Computed values

hauerite (MnS2) [#205] | rev-vdW-DF2 | enthalpy of formation -0.59 eV/atom [observed: formation enthalpy -223.9 kJ/mol, or -0.7735 eV/atom (298 K)]
K2O2 [Cmce] | revTPSS | enthalpy of formation -1.07 eV/atom [observed: formation enthalpy -494.1 kJ/mol (298.15 K)]
tetragonal ErPO4 [#141] | PBE0 | maximum phonon frequency at Γ with the non-analytical term correction 1209 cm^-1
double perovskite TaAlCa2O6 | B3LYP | lattice parameter along the a axis 5.394 Å | lattice parameter b 5.465 Å | lattice constant c 9.357 Å | lattice parameter β 125.06 °
hexagonal Ga2Y [#191] | PBEsol | lattice parameter along the a axis 4.166 Å | lattice constant c 4.028 Å [observed: a = 4.211, c = 4.112 Å (diffraction)]
LBO (LiB3O5) [#33] | optB88-vdW | enthalpy of formation -2.61 eV/atom [observed: formation enthalpy -1113.7 kcal/mol for Li2B6O10 (polycrystal, 298 K, solution calorimetry)]
rock-salt YbS [Fm-3m] | rVV10 | enthalpy of formation -2.19 eV/atom [observed: formation enthalpy -97.9 kcal/mol (298 K)]
AgCs2SbCl6 double perovskite [#225] | r²SCAN+rVV10 | enthalpy of formation -1.59 eV/atom
tetragonal BiOCl [#129] | PBE0 | cell volume per atom 19.7 A^3/atom [observed: volume 18.49 Å³/atom (293 K, diffraction)]
rhombohedral OsCa3LiO6 [#167] | PBE0 | cell volume per atom 12.1 A^3/atom [observed: volume 12.17 Å³/atom (290 K, diffraction)]
fluorite-type CoSi2 [#225] | HSE06+D3 | cell volume per atom 12.0 A^3/atom [observed: volume 12.87 Å³/atom (diffraction)]
trigonal In2Zn3S6 [#156] | rVV10 | cell volume per atom 22.4 A^3/atom [observed: volume 22.29 Å³/atom (diffraction)]
wüstite (FeO) | revPBE | enthalpy of formation -0.78 eV/atom [observed: formation enthalpy -272 kJ/mol (powder, tabulated thermochemical value)]
tetragonal InAgSe2, at the r2SCAN+rVV10 geometry | LC-ωPBE | computed min. direct gap 5.36 eV [observed: band gap 1.2 eV (powder, optical band gap)]
tetragonal InBa3S4Cl [#140], at the r2SCAN+rVV10 geometry | DD-r²SCANH with spin-orbit coupling | computed min. direct gap 4.73 eV
hexagonal IrSi3 [#186] | r2SCAN | enthalpy of formation 0.10 eV/atom
α-La2S3 | LDA | cell volume per atom 23.6 A^3/atom [observed: volume 25.78 Å³/atom (diffraction)]
L21 SnMnNi2 | vdW-DF-cx | lattice parameter along the a axis 5.980 Å [observed: a = 6.045 Å (D0_3)]
orthorhombic FeNdO3 | r²SCAN+rVV10 | lattice parameter along the a axis 5.591 Å | lattice parameter b 7.742 Å | lattice constant c 5.433 Å [observed: a = 5.584, b = 7.764, c = 5.453 Å (powder XRD, on the paper's own axes)]
Ni3B2O6 kotoite | LDA | computed bandgap 0.60 eV
fcc Pt | MS2 | elastic stiffness coefficient c33 361 GPa | elastic stiffness coefficient c44 68.1 GPa | elastic stiffness coefficient c66 68.1 GPa [observed: C44 76.5 GPa (single crystal, 300 K)]
KClO4 [Pnma] | r²SCANh (remark: of the electrons alone, at long wavelengths) | index of refraction 1.47 | birefringence Δn 0.00316 [observed: refractive index 1.47 (at 589 nm)]
rhombohedral BaLiB9O15 [#167] | rev-vdW-DF2 | lattice parameter along the a axis 11.019 Å | lattice constant c 17.139 Å [observed: a = 10.982, c = 17.067 Å (diffraction)]
tetragonal Ni2LuB2C [#139] | PBE+D3 | shear modulus (isotropic average) 79.0 GPa | aggregate Young's modulus 210 GPa | isotropic transverse contraction ratio 0.327 | elastic stiffness coefficient c11 292 GPa | elastic stiffness coefficient c12 173 GPa | elastic stiffness coefficient c13 141 GPa [observed: C11 293.9 GPa (77 K, ultrasonic phase method), C12 163.4 GPa (77 K, ultrasonic phase method)]
CsCl-type RuSc | PBEsol | enthalpy of formation -0.49 eV/atom [observed: formation enthalpy -89 kJ/mol (powder, direct synthesis calorimetry)]
AlB2-type NbB2 | r²SCAN+D4 | lattice parameter along the a axis 3.097 Å | lattice constant c 3.305 Å [observed: a = 3.11, c = 3.268 Å (AlB2 type)]
CdI2-type CoBr2 | PBEsol | elastic stiffness coefficient c33 8.2 GPa | elastic stiffness coefficient c44 1.6 GPa | elastic stiffness coefficient c66 26.1 GPa
Sr2Co2O5 [Ima2] | r2SCAN | enthalpy of formation -2.11 eV/atom
L12 FePd3 [Pm-3m] | r2SCAN | enthalpy of formation -0.14 eV/atom [observed: formation enthalpy -63.99 kJ/mol (high-temperature direct synthesis calorimetry)]
monoclinic Cu2O5S [#12] | r²SCAN+U | cell volume per atom 11.9 A^3/atom [observed: volume 11.94 Å³/atom (diffraction)]
211 MAX phase AlTi2C | PBE (remark: the same as without the splitting, since it is a metal in PBE) | maximum phonon frequency at Γ with the non-analytical term correction 642 cm^-1
α-Fe2O3 [R-3c] | vdW-DF-cx | elastic stiffness coefficient c33 272 GPa | elastic stiffness coefficient c44 72.5 GPa | elastic stiffness coefficient c66 78.7 GPa [observed: C33 299.2 GPa (single crystal, 298 K, ultrasonic), C44 85.3 GPa (hematite, single crystal, natural crystal, slightly imperfect), C66 93.5 GPa (hematite, single crystal)]